{"formula": "Sc3GaN4", "sg": "I4/mmm", "xc": "PBEsol", "arithmetic mean of the Voigt and Reuss shear moduli [GPa]": 145.4, "E_Hill [GPa]": 354.6, "elastic tensor component C11 [GPa]": 381.2, "elastic tensor component C12 [GPa]": 114.0, "elastic tensor component C13 [GPa]": 132.6}
{"formula": "strontium silicide SrSi", "sg": "No. 63", "case": "using the CaSi cell parameters", "xc": "PBEsol", "electron-phonon resistivity at 300 K [μΩ-cm]": 36}
{"formula": "fluorite CdF2", "sg": "No. 225", "xc": "PBEsol", "unit-cell edge length a [Å]": 5.393, "theoretical density [g/cc]": 6.369, "mean nearest-neighbour (NN) spacing [Å]": 2.335, "shortest Cd–neighbor distance in the first coordination shell [Å]": 2.335, "distance from Cd to its farthest first-shell neighbor [Å]": 2.335, "measured": "a = 5.39 Å (cF12), density = 6.33 g/cm³ (298 K)"}
{"formula": "Ge3Si", "sg": "P3m1", "case": "-3% biaxial strain in the (0001) plane", "xc": "PBEsol", "arithmetic mean of the Voigt and Reuss shear moduli [GPa]": 51.80, "E_Hill [GPa]": 130.9, "elastic tensor component C11 [GPa]": 174.9, "elastic tensor component C12 [GPa]": 64.71, "elastic tensor component C13 [GPa]": 40.09, "elastic tensor component C33 [GPa]": 193.0}
{"formula": "zinc-blende ZnS", "case": "+1.6% (001) biaxial strain", "xc": "rev-vdW-DF2", "CBM effective mass [mₑ]": 0.16, "measured": "unstrained ZnS (cubic, F-43m): electron mass = 0.34 m_e"}
{"formula": "wurtzite ZnTe", "sg": "P63mc", "case": "at 3 GPa", "xc": "PBEsol+D3(BJ)+SOC", "hole eff. mass (directional harmonic avg.) [mₑ]": 0.188, "measured": "ZnTe (phase not stated) at ambient pressure: hole mass = 0.6 m_e (weighted average)"}
{"formula": "rock-salt CsH", "sg": "No. 225", "xc": "PBEsol", "unit-cell edge length a [Å]": 6.262, "theoretical density [g/cc]": 3.623, "mean nearest-neighbour (NN) spacing [Å]": 3.131, "mean Cs–neighbor distance (6 nearest neighbors) [Å]": 3.131, "measured": "a = 6.38 Å (NaCl type (B1)), density = 3.42 g/cm³ (cubic, 298 K)"}
{"formula": "half-Heusler YNiSb", "case": "+3.6% (001) biaxial strain", "xc": "HSEsol", "calculated band gap [eV]": 0.2}
{"formula": "Mo", "sg": "No. 229", "xc": "revPBE", "volume [Å³ per atom]": 16, "measured": "volume = 15.58 Å³/atom (diffraction)"}
{"formula": "B2 CoGa", "sg": "No. 221", "xc": "PBEsol", "D(E) averaged from about 0.2 eV below to about 0.2 eV above EF [states/eV per atom]": 0.591, "mean Fermi speed [10⁵ m/s]": 2.620, "ħω_p (directional average) [eV]": 4.246, "⟨ρλ⟩ (orientational average) [10⁻¹⁶ Ω m²]": 13.82}
{"formula": "B2 BeNi", "xc": "PBE", "volume [Å³ per atom]": 9}
{"formula": "β-NiZn", "sg": "Pm-3m", "xc": "SevenNet-0 (machine-learned potential)", "formation enthalpy [eV/atom]": -0.2}